Sr2ZnPAs (P21/m) by PBEsol → calculated smallest direct gap 0.473 eV
triclinic Sb₂S₃ (diantimony trisulfide) (P-1, #2), sheet, layer number N = 1 by HSE06+D3 → calculated smallest direct gap 3.315 eV, hole mass (harmonic mean over directions) 1.187 m_e [observed: bulk Sb2S3 (Pnma): smallest direct gap 1.72 eV (single crystal, optical absorption)]
Fr2NaInF6 (Fm-3m) by PBEsol → calculated smallest direct gap 5.117 eV
tetragonal Ag₂HgSiSe₄(100) surface (I-42m, #121), 14.6 Å thick layer by HISS → calculated smallest direct gap 1.468 eV
tetragonal BiNbO₄ (bismuth orthoniobate) (I4₁/a, #88), (001) face, 8.4 Å thick layer by vdW-DF3-opt2 → calculated smallest direct gap 3.161 eV [observed: BiNbO4 (P-1): optical gap 3.36 eV (at an unstated temperature, by diffuse reflectance, on a polycrystal)]
InGa3Al2P6 (C2), (100) surface, 11.7 Å film by HSE06 → calculated smallest direct gap 1.871 eV
Lu2ZrO5 (Cmcm), (001) surface, 16.1 Å film by HISS+SOC → calculated smallest direct gap 5.228 eV
monoclinic GeSi₂O₆(001) surface (C2/c, #15), 9.0 Å thick layer by HSE06 → calculated smallest direct gap 4.146 eV
orthorhombic K₂PtSb₂(100) surface (Cmcm, #63), 6.9 Å thick layer by HISS (remark: doubtful: the cells may differ in a second way, such as a distortion that only some of them made, so their differences needn't come from the stated change) → calculated smallest direct gap 1.825 eV
orthorhombic Cs₂PdS₂ (Immm, #71) by HSE06 → calculated smallest direct gap 2.620 eV, hole mass (harmonic mean over directions) 1.240 m_e
ScInGa2N4 (C2/m), (010) surface, 6.3 Å film by HSE06 → calculated smallest direct gap 1.173 eV
rhombohedral ordered In₀.₈Ga₀.₂As(11-20) surface (R3m, #160), 4.2 Å thick layer by HSE06 → calculated smallest direct gap 2.316 eV [observed: In0.8Ga0.2As (alloy, zinc blende, F-43m): band gap 0.51 eV (film, 300 K, photoluminescence)]
tetragonal ZnO (zinc monoxide) (I4/m, #87), (110) face, 11.6 Å thick layer by HSE06 → calculated smallest direct gap 3.039 eV [observed: bulk ZnO (P63mc): band gap 3.2 eV (300 K)]
BaO (baria), (10-10) film, approx. thickness 8 Å, Sr instead of the outermost Ba by HSE06 → calculated smallest direct gap 2.993 eV
tetragonal ordered In₀.₈Ga₀.₂P₀.₈As₀.₂(100) surface (I-4m2, #119), 8.2 Å thick layer by HSE06 → calculated smallest direct gap 1.828 eV
orthorhombic Mg₃SSe₂ (Immm, #71) by HSEsol → calculated smallest direct gap 2.839 eV
triclinic ordered ReS₀.₅SeTe₀.₅ (P-1, #2), sheet, 2L by LAK → calculated smallest direct gap 1.506 eV
orthorhombic Ag₂SeO₄ (silver(I) selenate) (Fddd, #70), (001) face, 9.4 Å thick layer by BLYP+D3(BJ) → calculated smallest direct gap 0.967 eV
GaAl4PAs4 (Imm2), (100) surface, 6.0 Å film by HSE06 → calculated smallest direct gap 1.222 eV
tetragonal In₂PBi(110) surface (I-42d, #122), 6.7 Å thick layer by GW (G0W0 from r2SCAN) → calculated smallest direct gap 1.324 eV
orthorhombic Ag₂HgGeSe₂Te₂(110) surface (Fmm2, #42), 6.1 Å thick layer by HSE06 (remark: doubtful: the cells may differ in a second way, such as a distortion that only some of them made, so their differences needn't come from the stated change) → calculated smallest direct gap 1.745 eV
triclinic ordered PbSnS₁.₅Te₀.₅(100) surface (P-1, #2), 13.8 Å thick layer by HISS (remark: doubtful: the cells may differ in a second way, such as a distortion that only some of them made, so their differences needn't come from the stated change) → calculated smallest direct gap 1.643 eV
trigonal KLiPdCl₆ (P312, #149) by HSE06 → calculated smallest direct gap 2.916 eV
cubic Fr₃IrF₆(110) surface (Fm-3m, #225), 10.2 Å thick layer by r2SCAN+D3(BJ) → calculated smallest direct gap 2.110 eV
rhombohedral Pt₃NiO₈ (R-3m, #166) by HISS → calculated smallest direct gap 2.418 eV, hole mass (harmonic mean over directions) 1.973 m_e
Bi2Sb4Se3Te6 (Cm), sheet, 2 layers by HSE06+D3(BJ) → calculated smallest direct gap 0.831 eV, hole mass (harmonic mean over directions) 0.478 m_e
Cd3STe2 (P3m1), (11-20) surface, 6.6 Å film by r2SCAN → calculated smallest direct gap 1.914 eV
monoclinic ordered GaSe₀.₇₅S₀.₂₅ (C2/m, #12) by r2SCAN-L → calculated smallest direct gap 1.453 eV
orthorhombic Ba₂CdP₂(100) surface (Cmc2₁, #36), 6.7 Å thick layer by optPBE-vdW → calculated smallest direct gap 0.668 eV
Ca3N2 (P-3m1), (11-20) surface, 9.6 Å film by WC → calculated smallest direct gap 0.846 eV [observed: bulk Ca3N2 (α, anti-bixbyite, Ia-3): band gap 1.55 eV]
monoclinic MgPbSe₂ (C2/m, #12) by MS1 → calculated smallest direct gap 1.417 eV
orthorhombic CdHg₂SeTe₂(010) surface (Cmc2₁, #36), 7.8 Å thick layer by HSE12s → calculated smallest direct gap 1.589 eV